First-principles data

When Cu₂Bi in P6₃/mmc is calculated with HSE, the density of states within about 0.2 eV of the Fermi level is 0.285 states/eV per atom.

When MoRuCo in Amm2 ((001) biaxial strain, ε = +1%) is calculated with r²SCAN, the calculated band gap is 0.00 eV.

When CoTiAl₆ in P-6m2 is calculated with EAM (force field) (remark: doubtful: it relaxed to a cell whose proportions differ from the given one's by over 8%), the lowest optical phonon at the zone centre (negative if imaginary) is -31.73 cm⁻¹.

When CuAu-ordered AgInSe₂ in P-4m2 is calculated with r²SCAN, the volume is 28.0 Å³/atom. Measurements on AgInSe2 (I-42d) find a volume of 27.00 Å³/atom (diffraction).

We ran GGA-PBEsol on Pd₃Au₃In₂ in Pmmm ([001] axis strained uniaxially by -1.5%) (remark: doubtful: two programs disagree under PBEsol) and found that its refractive index at 193 nm is 1.527.

When ScHfIrCo in F-43m ((110) biaxial strain, ε = +2%) is calculated with LDA, the volume is 15.7 Å³/atom.

We ran r²SCAN-L on MgSn₂P₂ in Cmc2₁ (remark: doubtful: so small a gap may close between the k-points) and found that its calculated band gap is 0.08 eV.

When Mn₃Al₂B₂ in Cmmm (NSP calculation) is calculated with HISS (remark: doubtful: it includes the strain energy of another functional's geometry), the energy relative to the ferromagnetic start is 740.4 meV per Mn atom.

We ran GFN1-xTB (tight binding) on Nb₇Mo in P4/mmm and found that its bulk modulus is 111 GPa.

When LuAlB2O6 in R-3 (+2.4% biaxial strain in the (0001) plane) is calculated with HSE, the calculated smallest direct gap is 7.714 eV, the median energy of the optical transitions is 13.76 eV, the energy relative to the unstrained cell is 13.98 meV/atom and the mean in-plane stress, positive in tension is 9.919 GPa.

We ran LDA on Co7Au in Fm-3m and found that its formation energy is 0.16 eV/atom.

We ran MACE-MPA-0 (machine-learned potential) on Pb₃Cd₂Te₅ in R-3m and found that its bulk modulus is 41 GPa.

We ran OFR2 on BaTl₂O₄ in Cmcm and found that its density of states within about 0.4 eV of the Fermi level is 0.234 states/eV per atom.

When L21 Co₂MnGa ((001) biaxial strain, ε = +1.2%) is calculated with GGA-PBEsol, the volume is 11.3 Å³/atom.

We ran PET-OMat-S (machine-learned potential) on Sc₂Cu₁₁AuIn₂ in I4/mmm and found that its bulk modulus is 109 GPa.

When C34H22S4 in C2/m (at 0.5 GPa) is calculated with HSE06+D3(BJ), the calculated smallest direct gap is 1.178 eV and the hole mass (harmonic mean over directions) is 1.097 m_e.

We ran HSE on SiO2 in Cc and found that its calculated smallest direct gap is 7.419 eV. Experimentally, SiO2 (P42/mnm) has an optical gap of 8.75 eV (single crystal, 290 K, optical absorption threshold).

When C18H4I4N4S4 in P-1 (at 2 GPa) is calculated with MS1 (remark: doubtful), the electron effective mass is 1.20 m_e.

When CoCu₅Ni₂ in I4/mmm is calculated with WC (remark: doubtful: it includes the strain energy of another functional's geometry), the formation energy is 0.12 eV/atom.

When ThCr2Si2-type BaPd₂As₂ (at a pressure of 4.5 GPa) is calculated with HSE, the volume is 19.9 Å³/atom.

When FeIr₃ in Pm-3m (+2.25% [110] uniaxial strain, lateral dimensions fixed) is calculated with PBEsol+DMFT, the calculated band gap is 0.00 eV.

We ran rMS-RPBEl on Hf₄NbCrN₆ in Amm2 and found that its magnetic moment is 0.28 μB/atom.

We ran r²SCAN on TaNbW₆ in P4/mmm ((001) biaxial strain, ε = +2%) and found that its energy relative to the unstrained cell is 20.95 meV/atom and its mean in-plane stress, positive in tension is 10.33 GPa.

We ran GGA-PBEsol on RbNaCdTe₂ in P2/m and found that its volume is 34.7 Å³/atom.